compound & symmetry & system & experiment & theory & remark & result \\
\hline
Cs2CaPbBr6 & Fm-3m & - & - & HSE06 & - & effective mass of electrons 0.44 mₑ \\
Cu2B2S3Se & Pc & -3% uniaxial strain along [100] & - & r2SCAN & - & unit-cell parameter a 5.612 Å; cell parameter along the b axis 7.247 Å; cell parameter along the c axis 5.850 Å; mass per unit volume 4.631 g/cm³; average nearest-neighbor distance ⟨d$_{NN}$⟩ 2.023 Å; minimum distance from S to its nearest neighbors 1.912 Å \\
orthorhombic PtCuPTe$_2$ & Cmc2$_1$, orthorhombic & (100) in-plane biaxial strain of -2% & - & r2SCAN & - & unit-cell parameter a 4.060 Å; cell parameter along the b axis 16.99 Å; cell parameter along the c axis 6.127 Å; mass per unit volume 8.562 g/cm³; average nearest-neighbor distance ⟨d$_{NN}$⟩ 2.454 Å; minimum distance from Te to its nearest neighbors 2.471 Å \\
trigonal Ti$_4$W$_5$ & P$\bar{3}$m1, trigonal & - & - & r2SCAN & - & mass per unit volume 12.80 g/cm³; average nearest-neighbor distance ⟨d$_{NN}$⟩ 2.609 Å; unit-cell parameter a 4.541 Å; cell parameter along the c axis 8.068 Å; ⟨d⟩ from the Ti site to its 14 NNs 2.934 Å \\
orthorhombic Hf$_4$TiMo & Amm2, orthorhombic & - & - & LDA & - & density of states N(E) averaged over approximately E$_F$ ± 0.2 eV 1.252 states/eV per atom \\
SnTe & - & sheet & - & LDA & - & hole effective mass (harmonic mean over directions) 0.045 mₑ \\
MnPd5P & P4/mmm & - & - & TASK & - & density of states N(E) averaged over approximately E$_F$ ± 0.2 eV 0.236 states/eV per atom; spin polarization near E$_F$ 36.28 %; largest atomic spin magnetic moment 4.341 μB \\
tetragonal ScIrCo$_2$ & P4/mmm, tetragonal & - & - & MACE-MPA-0 (machine-learned potential) & without LO-TO splitting & highest optical phonon frequency at Γ 254 cm-1 \\
monoclinic WSb$_4$ & C2/c, monoclinic & - & - & r2SCAN & - & volume per atom 27 Å3/atom \\
L12 TiPd$_3$ & - & - & a = 3.82 Å (diffraction) & r2SCAN & - & unit-cell parameter a 3.893 Å; mass per unit volume 10.33 g/cm³; average nearest-neighbor distance ⟨d$_{NN}$⟩ 2.753 Å; minimum distance from Pd to its nearest neighbors 2.753 Å; maximum first-shell bond length around palladium 2.753 Å \\
tetragonal Ni$_3$P & I$\bar{4}$, tetragonal & +2.4% strain along the [001] axis, no transverse cell relaxation & - & MS2 & - & density of states N(E) averaged over approximately E$_F$ ± 0.4 eV 0.653 states/eV per atom \\
tetragonal Sn$_3$SeTe$_2$ & I4/mmm, tetragonal & - & - & WC & - & volume per atom 29 Å3/atom \\
tetragonal MnNbZn$_6$ & P4/mmm, tetragonal & - & - & PBEsol & - & lowest ω$_{opt}$(Γ) (< 0 if imaginary) 121.8 cm-1 \\
tetragonal MnIn & P4/mmm, tetragonal & - & - & HSE06 & - & elastic stiffness coefficient c$_{13}$ 39.86 GPa; elastic stiffness coefficient c$_{33}$ 102.3 GPa; elastic stiffness coefficient c$_{44}$ 17.85 GPa; largest atomic spin magnetic moment 4.465 μB; Voigt-Reuss-Hill Poisson ratio ν$_{VRH}$ 0.307; v$_L$ (polycrystal) 3.710 km/s \\
β-Nb$_2$C & - & sheared by +1.12% between the [11$\bar{2}$0] and [1$\bar{1}$00] axes & - & r2SCAN & - & density of states N(E) averaged over approximately E$_F$ ± 0.2 eV 0.401 states/eV per atom; strain energy 0.679 meV/atom; shearing stress (τ) 1.359 GPa \\
monoclinic Co$_2$Fe$_5$Ni$_5$ & C2/m, monoclinic & - & - & r2SCAN+rVV10 & - & net magnetic moment μ 1.8 μ_B/atom \\
orthorhombic CuMoO$_4$ & Cmcm, orthorhombic & - & - & HSE06 & - & largest atomic spin magnetic moment 0.768 μB \\
orthorhombic FeCoNi$_{14}$ & Amm2, orthorhombic & - & - & r2SCAN+rVV10 & - & density of states N(E) averaged over approximately E$_F$ ± 0.4 eV 1.062 states/eV per atom; spin polarization near E$_F$ -74.14 %; largest atomic spin magnetic moment 3.106 μB \\
monoclinic BaSCl & C2/m, monoclinic & - & - & HSE06 & - & theoretical smallest direct gap 3.353 eV \\
Ru2Pt & P-3m1 & at 20 GPa & - & LDA & - & net magnetic moment μ 0.3 μ_B/atom \\
tetragonal Al$_4$Co$_5$ & I4/mmm, tetragonal & - & - & PBEsol & without LO-TO splitting & highest optical phonon frequency at Γ 458 cm-1 \\
Bi2Te3-type In$_2$Te$_3$ & - & at a pressure of 2 GPa & In2Te3 (defect zincblende, F-43m) at ambient pressure: band gap 1.12 eV & LDA & - & theoretical E$_{gap}$ 0.0 eV \\
orthorhombic Ga$_2$BN$_3$ & Imm2, orthorhombic & at a pressure of 5 GPa & - & PBEsol & - & lowest ω$_{opt}$(Γ) (< 0 if imaginary) 177.6 cm-1 \\
WHf2VO8 & P2/m & on the lattice of WTi2VO8 & - & r2SCAN & - & net magnetic moment μ 0.2 μ_B/atom \\
C14H24CoN2O15P4 & C2/c & - & volume 9.67 Å³/atom (293 K, diffraction) & r2SCAN+rVV10 & - & volume per atom 9 Å3/atom \\
monoclinic RhCu$_4$Al$_5$ & C2/m, monoclinic & (010) in-plane biaxial strain of +4.5% & - & PBEsol & - & density of states N(E) averaged over approximately E$_F$ ± 0.2 eV 0.293 states/eV per atom; strain energy 40.34 meV/atom; mean in-plane normal stress in the tension-positive convention 9.009 GPa \\
orthorhombic MgTiCdGa & Pmmm, orthorhombic & - & - & PET-OMat-S (machine-learned potential) & - & E$_{form}$ -0.2 eV/atom \\
Hg2Cd4S3Se3 & P3m1 & - & - & HSE06 & - & theoretical E$_{gap}$ 1.0 eV \\
orthorhombic Cd$_2$ZnHgTe$_4$ & Pmm2, orthorhombic & - & - & PBEsol & - & effective mass of electrons 0.03 mₑ \\
Cd5ZnSSe5 & P3m1 & -2% biaxial strain in the (0001) plane & - & r2SCAN & - & theoretical E$_{gap}$ 1.0 eV \\
hexagonal MnNiGe & P6$_3$/mmc, hexagonal & - & - & LDA & - & volume per atom 12 Å3/atom \\
rhombohedral ScGe$_3$O$_6$H$_3$ & R3m, rhombohedral & at a pressure of 1.5 GPa & - & GLLB-SC & - & effective mass of electrons 0.88 mₑ \\